At the PBE level, cubic La₂Si₂O₇ (#227) (-0.8% uniaxial strain along [001]) (remark: without LO-TO splitting) shows a highest zone-center phonon frequency of 652 cm⁻¹.
At the PBE level, hexagonal InBi (#186) (on the lattice of InSb) (remark: without LO-TO splitting) shows a highest zone-center phonon frequency of 156 cm⁻¹.
According to PBE, FeCo2Ni4Au (Pmm2) has a calculated band gap of 0.00 eV.
According to rSCAN, cubic NbO₂ (#225) (at 6 GPa) has a density of states within about 0.2 eV of the Fermi level of 1.168 states/eV per atom and a mean Fermi velocity of 1.878 10⁵ m/s.
At the PBE+D3(BJ) level, ZnSnO2 (P4mm) (remark: doubtful) shows a hole mass (harmonic mean over directions) of 1.005 m_e.
At the revTPSS level, monoclinic ordered Sn₀.₂Ge₀.₈Se₀.₂Te₀.₈ (#8) shows a volume of 26.9 Å³ per atom.
At the SevenNet-0 (machine-learned potential) level, tetragonal CoRhAl₂ (#123) shows a lowest optical phonon at the zone centre (negative if imaginary) of 121.0 cm⁻¹.
According to PBEsol, monoclinic ordered Mg₀.₃₇₅Zn₀.₆₂₅O (#6) (Pm order with 46% unlike pairs) has a formation energy of -1.95 eV per atom.
According to r2SCAN+rVV10, tetragonal Sr₃Fe₂O₅Br₂ (#139) (remark: not the ground state) has a density of states within about 0.4 eV of the Fermi level of 0.158 states/eV per atom, a spin polarisation near the Fermi level of -49.27 % and a largest spin moment on one atom of 3.649 μB. Experimentally, it has an ordered moment of 4.07 μB (for Fe, 2 K, neutron powder diffraction).
At the PBEsol level, tetragonal GeScGaSe₄ (#119) (on the lattice of GeScSbSe4) shows a density of states within about 0.2 eV of the Fermi level of 0.351 states/eV per atom.
According to HSE06@PBE, orthorhombic NaSi₂N₃ (#36) has a calculated smallest direct gap of 5.806 eV.
At the SevenNet-l3i5 (machine-learned potential) level, rhombohedral ordered MgSn₀.₅Ge₀.₅O₃ (#146) shows an elastic constant C44 of 66.75 GPa, a Poisson's ratio (Hill average) of 0.276, a longitudinal speed of sound in a polycrystal of 7.067 km/s, a transverse speed of sound in a polycrystal of 3.930 km/s and an elastic Debye temperature of 587.6 K.
At the PBE level, trigonal Co₂Cu₇P₃ (#165) shows a net magnetic moment of 0.00 μB per atom.
According to MACE-MPA-0 (machine-learned potential), rhombohedral ordered Na₀.₅K₀.₅NbO₃ (#146) has a lowest optical phonon at the zone centre (negative if imaginary) of 27.77 cm⁻¹.
At the PBEsol level, SiGe3 (P3m1) (+2% biaxial strain in the (0001) plane) shows a volume of 22.7 Å³ per atom.
According to revTPSS, tetragonal YAuAs₂ (#129) has a density of states within about 0.2 eV of the Fermi level of 0.293 states/eV per atom.
At the WC level, Er (P63/mmc) (remark: not the ground state) shows a density of states within about 0.2 eV of the Fermi level of 7.827 states/eV per atom, a mean Fermi velocity of 0.565 10⁵ m/s, a spin polarisation near the Fermi level of -82.12 % and a largest spin moment on one atom of 2.435 μB. As measured, Er (P63/mmc) has an ordered moment of 9 μB (hcp, for Er, neutron diffraction).
At the RPBE level, Pt2Ni2Ga3Al3 (Pm) shows a volume of 15.8 Å³ per atom.
According to PBE, In2ScAlN4 (Cm) has a hole mass (harmonic mean over directions) of 1.405 m_e, a shear modulus (Hill average) of 59.50 GPa, a Young's modulus (Hill average) of 156.3 GPa, a Poisson's ratio (Hill average) of 0.314 and a longitudinal speed of sound in a polycrystal of 6.483 km/s.
According to SevenNet-0 (machine-learned potential), monoclinic InGa₂Sb₃ (#8) (Cm order with 44% unlike pairs) has a formation energy of -0.12 eV per atom.
According to PBE, L12 Pt₃Ga (#221) (on the lattice of Pt3Al) has a bulk modulus of 235 GPa.
At the r2SCAN level, trigonal Ge₂Sc₂Te₅ (#164) shows a hole mass (harmonic mean over directions) of 0.399 m_e.
According to revPBE+D3(BJ), tetragonal ordered Rb₀.₅Na₀.₅PbI₃ (#123) has a calculated smallest direct gap of 1.135 eV.
At the PBE+D3(BJ) level, orthorhombic ordered MoS₁.₅Te₀.₅ (#44) shows a formation energy of -0.80 eV per atom.
At the RPBE level, cubic ZrN (#225) (on the lattice of TiN) (remark: without LO-TO splitting) shows a highest zone-center phonon frequency of 694 cm⁻¹.
At the PBE level, rhombohedral ordered Sn₀.₁₂₅Si₀.₈₇₅ (#146) (on the lattice of GeSi7) shows a mean distance to the nearest neighbour of 2.362 Å and a mean distance from the Sn site to its 4 nearest neighbours of 2.586 Å.
According to revPBE, a two-dimensional (2D) nanosheet of GeSb₂SeTe₃ (+1.5% biaxial strain in its plane) (remark: doubtful) has an ionization potential of 5.12 eV.
At the MS2 level, cubic VN (#225) (on the lattice of NbN) shows a net magnetic moment of 0.93 μB per atom.
According to LDA, rhombohedral ordered MgSi₀.₅Ge₀.₅O₃ (#146) (+1.5% biaxial strain in the (0001) plane, other dimensions held) (remark: without LO-TO splitting) has a highest zone-center phonon frequency of 721 cm⁻¹.
According to PET-OMat-S (machine-learned potential), trigonal GaVCGe (#156) has an elastic constant C44 of 26.98 GPa, a Poisson's ratio (Hill average) of 0.385, a longitudinal speed of sound in a polycrystal of 4.896 km/s, a transverse speed of sound in a polycrystal of 2.116 km/s and an elastic Debye temperature of 284.5 K.
At the LDA level, CrMnTe2 (P-3m1) shows a net magnetic moment of 1.68 μB per atom.
At the LDA level, tetragonal YSc₂InN₄ (#119) shows a bulk modulus of 198 GPa.